Simulation summary

## Zn2P2S6 (C2/m)
HSEsol results
theoretical band gap: 3.17 eV
experiment: optical gap = 3.3 eV (taking the gap as direct, at room temperature, from a Tauc plot of absorption, on a single crystal)

## WPt (P4/mmm)
GGA-PBE results
cell volume per atom: 15.6 Å³ per atom

## Rb2FeF5 (P4/mmm)
r2SCAN with spin-orbit coupling in second variation results
μ_orb of the most magnetic atom (r2SCAN): 0.009 μ_B

## Zr6FeGa2 (P-62m)
GGA-PBE results
net spin moment: 0.00 Bohr magnetons per atom

## Cs2OsO4Cl2 (R3m)
DD-r2SCANH with spin-orbit coupling results
energy by which the lowest direct gap exceeds the band gap with the DD-r2SCANH functional: 0.06 eV

## EuCuBi (P63/mmc)
r²SCAN results
shear modulus μ: 31.4 GPa
modulus of elasticity: 77 GPa

## NiO (P63/mmc)
r2SCAN+U results
net spin moment: 0.00 Bohr magnetons per atom

## NaSr2Bi7 (Cmmm)
r²SCAN results
ρ_calc: 8.56 g/cm³
decomposition energy ΔEd (compound minus competing phases): 61 meV per atom
crystal binding energy relative to isolated atoms: 2.50 eV/atom
density of states at the Fermi energy: 0.45 per eV per atom